Simulation summary

compound & space group & system & expt. & functional & result \\
\hline
InAlPAs & P3m1, #156 & - & - & PET-MAD-S 1.6 (machine-learned potential) & directionally averaged lattice thermal conductivity κ$_L$ at 300 K 35.49 W m-1 K-1; phonon thermal conductivity κ$_{ph}$ in the plane normal to c at 300 K 38.30 W m-1 K-1; c-axis phonon thermal conductivity κ$_{ph}$ at T = 300 K 29.88 W m-1 K-1; mean κ$_{lat}$ of the monoisotopic crystal at T = 300 K 35.58 W m-1 K-1 \\
magnesite (MgCO$_3$) & - & +1% biaxial strain in the (0001) plane, other dimensions held & - & TPSS & m$_e$* 1.17 mₑ \\
WSi$_2$C$_3$ & P3m1, #156 & - & - & PBE & electronic density of states near the Fermi level (within about 0.2 eV) 0.258 states/eV per atom \\
fcc Cu & - & - & shear modulus 44.1 GPa (polycrystal, 298 K, annealed), Young's modulus 123 GPa (approximate value), C11 168 GPa (fcc, single crystal, 298 K), C12 123 GPa (fcc, single crystal, 298 K) & PBE & electronic density of states near the Fermi level (within about 0.2 eV) 0.306 states/eV per atom; avg. Fermi velocity v$_F$ 10.88 10⁵ m/s; Hill-averaged shear modulus G$_H$ 49.86 GPa; modulus of elasticity (Hill average) 133.6 GPa; C$_{11}$ 173.5 GPa; C$_{12}$ 121.8 GPa \\
hexagonal LaCl$_3$ & - & -4.5% biaxial strain in the (0001) plane & unstrained LaCl3 (P63/m): optical gap 6.53 eV (10 K, luminescence excitation spectrum) & WC & computed direct gap E$_g$,dir 4.056 eV \\
sphalerite-type CdSe & - & - & CdSe (F-43m): electron mass 0.119 m_e (film, doped, 10.5 nm, 4.2 K, cyclotron resonance) & WC & m$_e$* 0.04 mₑ \\
CaSi$_2$Ge$_2$ & P-3m1, #164 & - & - & revPBE+D3(BJ) & computed energy band gap 0.00 eV \\
yttrium carbide Y$_2$C & R-3m, #166 & - & - & r²SCAN & ρλ figure of merit for basal-plane transport 16.46 10⁻¹⁶ Ω m²; c-axis resistivity–mean free path product 49.32 10⁻¹⁶ Ω m² \\
CsCl-type MgAu & - & - & volume 17.31 Å³/atom (diffraction) & PET-OMat-S (machine-learned potential) & V/N 18.0 A^3/atom \\
ordered Zn$_{0.5}$Cd$_{0.5}$Te & P-4m2, #115 & - & - & PBEsol & V/N 31.0 A^3/atom \\
Be & P6$_3$/mmc, #194 & -1.2% uniaxial strain along [0001] & unstrained Be (P63/mmc): volume 8.11 Å³/atom (diffraction) & optB88-vdW & V/N 7.9 A^3/atom \\
Li2ZrN2 & P-3m1 & -0.8% biaxial strain in the (0001) plane & - & LDA & m$_e$* 0.65 mₑ \\